Computed values

| formula | space group | case | theory | computed band-gap energy [eV] | experiment |
|---|---|---|---|---|---|
| rhombohedral GeTe | - | - | DFT-HSE06 | 0.7 | band gap 0.6 eV (distorted rock salt) |
| antifluorite Li2S | Fm-3m | - | DFT-HSE06 | 4.3 | - |
| La2Al3Ge4 | Cmce | - | DFT-r2SCAN | 0.0 | - |
| NaAlSe2 | I4/mcm | - | DD-RSH-CAM with spin-orbit coupling | 3.9 | - |
| cubic perovskite SrHfO3 | - | - | DFT-HSE06 | 5.4 | band gap 6.1 eV (cubic perovskite) |
| Ba2TeF2 | P-3m1 | - | r2SCAN+rVV10 | 2.3 | - |
| TaV2SbO10 | P2_1/c | start: r²SCAN | GW (G0W0 from r2SCAN) | 4.6 | - |
| LiReO2F4 | P-42_1m | - | an optimally tuned hybrid with spin-orbit coupling | 6.5 | - |